DFT results

At the GGA-PBEsol level, tetragonal ScAlN2 (P-4m2, no. 115) (+2% biaxial strain in the (001) plane) shows a transverse speed of sound in a polycrystal of 4.182 km/s and an elastic Debye temperature of 603.4 K.
According to GGA-PBEsol, tetragonal NiAgCu2 (P4/mmm, no. 123) has a formation energy of 0.13 eV/atom.
At the GW (G0W0@PBE) level, zinc-blende aluminum antimonide (+3% biaxial strain in the (110) plane) shows a theoretical band gap of 1.40 eV. In the lab, unstrained AlSb (sphalerite, F-43m) shows a band gap of 1.6 eV (298 K).
At the GGA-PBE level, zinc-blende HgSe (F-43m) shows a volume of 30.8 Å³/atom. Measurements on it find a volume of 28.07 Å³/atom (diffraction).
At the RPBE level, fcc Ir (Fm-3m) (+5.4% shear strain between [001] and [110]) shows a theoretical band gap of 0.00 eV. In experiments on unstrained Ir (fcc, Fm-3m), the band gap is 0 eV (a metal, no gap).
At the GGA-PBE level, cubic WRu2Ag (Fm-3m, no. 225) shows a density of states within about 0.2 eV of the Fermi level of 0.974 states/eV per atom and a mean Fermi velocity of 3.157 10⁵ m/s.
According to GGA-PBE, 2H-SiGe (-2.4% biaxial strain in the (0001) plane, other dimensions held) has a hole mass (harmonic mean over directions) of 0.194 m_e.
At the GGA-PBEsol level, rhombohedral In (indium) (R-3m, no. 166) shows a theoretical band gap of 0.00 eV. In experiments on In (I4/mmm), the band gap is 0 eV (a metal, no gap).
At the GGA-PBEsol level, CaMgSi2O6 (R-3) (remark: doubtful) shows a hole mass (harmonic mean over directions) of 4.573 m_e.
At the GGA-PBEsol level, rhombohedral WVN (R3m, no. 160) shows a bulk modulus of 316 GPa.
According to LDA, ε-zirconium dihydride (I4/mmm, no. 139) (at 16 GPa) has a density of states within about 0.2 eV of the Fermi level of 0.152 states/eV per atom, a mean Fermi velocity of 5.354 10⁵ m/s, a Drude plasma energy (mean over directions) of 4.120 eV, a Drude plasma energy (in the basal plane) of 4.037 eV, a Drude plasma energy (along c) of 4.282 eV and a resistivity times mean free path, ρλ (mean over directions) of 18.48 10⁻¹⁶ Ω m².
At the LDA level, rhombohedral germanium telluride shows a volume of 26.4 Å³/atom. Measurements on GeTe (Fm-3m) find a volume of 27.16 Å³/atom (diffraction).
At the GGA-PBEsol level, rutile magnesium fluoride (P42/mnm, no. 136) shows a shear modulus (Hill average) of 51.70 GPa, a Young's modulus (Hill average) of 132.6 GPa, an elastic constant C11 of 136.9 GPa, an elastic constant C12 of 92.01 GPa, an elastic constant C13 of 64.34 GPa and an elastic constant C33 of 201.1 GPa. In the lab, it shows a shear modulus of 54.31 GPa (rutile, single crystal, 298 K, Hill average from single-crystal constants, ultrasonic pulse), a Young's modulus of 138.5 GPa (tetragonal), a C11 of 140.8 GPa (single crystal, 300 K), a C12 of 87 GPa (tetragonal, single crystal, 298 K), a C13 of 62.9 GPa (sellaite, single crystal) and a C33 of 199 GPa (tetragonal, single crystal, 298 K).
According to LDA, tetragonal HfNbC2 (I41/amd, no. 141) has a formation energy of -0.85 eV/atom.
According to PET-OMAD-S (machine-learned potential), NaTlO2 (R-3m) has a volume of 13.5 Å³/atom.
At the LDA level, BaSr2Al3Si3H3 (R3) (remark: doubtful) shows a static dielectric constant of 20.1.